HSE06 run on MgTlF3 [Pm-3m], Zn substituting for Tl, 1 in 8 finished: calculated largest eigenvalue gap in the neighborhood of the Fermi level = 2.263 eV, calculated energy of the lowest unoccupied state relative to the highest occupied state = 1.837 eV, total spin moment per cell = 1 μ_B, largest single-site spin moment (m_max) = 0.349 μ_B
HSE06 run on AgHgPS4 [Pc, no. 7], S-site Te (site 1 of 4), 1 in 16 finished: calculated largest eigenvalue gap in the neighborhood of the Fermi level = 2.336 eV, calculated energy of the lowest unoccupied state relative to the highest occupied state = 2.336 eV [expt.: undoped AgHgPS4 (Pc): band gap 2.63 eV (optical band gap)]
r2SCAN run on Ga3P2As [C222, no. 21], neutral antisite Ga on the P sublattice (site 3 of 3), 24-atom cell finished: calculated largest eigenvalue gap in the neighborhood of the Fermi level = 0.733 eV, calculated energy of the lowest unoccupied state relative to the highest occupied state = 0.000 eV
GW (G0W0 from HSE06) run on GaAl5P5As [Pm], Sb substituting for P (site 3 of 5), 1 in 10 finished: calculated largest eigenvalue gap in the neighborhood of the Fermi level = 1.911 eV, calculated energy of the lowest unoccupied state relative to the highest occupied state = 1.911 eV
AM05 run on Al5Sb3Se3 [Pmm2, no. 25], Al-site Si (next to 3 Sb and 1 Se), 3.33% Si finished: calculated largest eigenvalue gap in the neighborhood of the Fermi level = 0.795 eV, calculated energy of the lowest unoccupied state relative to the highest occupied state = 0.000 eV
HSE06 run on KLaGeS4 [P21, no. 4], neutral S self-interstitial, 28-atom cell finished: calculated largest eigenvalue gap in the neighborhood of the Fermi level = 3.452 eV, calculated energy of the lowest unoccupied state relative to the highest occupied state = 3.452 eV [expt.: undoped KLaGeS4 (P21): band gap 3.34 eV]
HSE06 run on ordered Ga0.5Al0.5As0.125Sb0.875 [Cm, no. 8] finished: calculated largest eigenvalue gap in the neighborhood of the Fermi level = 1.020 eV, calculated energy of the lowest unoccupied state relative to the highest occupied state = 1.020 eV
HSE06 run on ordered GaAs0.5Sb0.5 [P1, no. 1], Ga-site Sn (site 4 of 4), 1 in 16 finished: calculated largest eigenvalue gap in the neighborhood of the Fermi level = 0.511 eV, calculated energy of the lowest unoccupied state relative to the highest occupied state = 0.000 eV [expt.: undoped GaAs0.5Sb0.5 (alloy, F-43m): band gap 0.81 eV]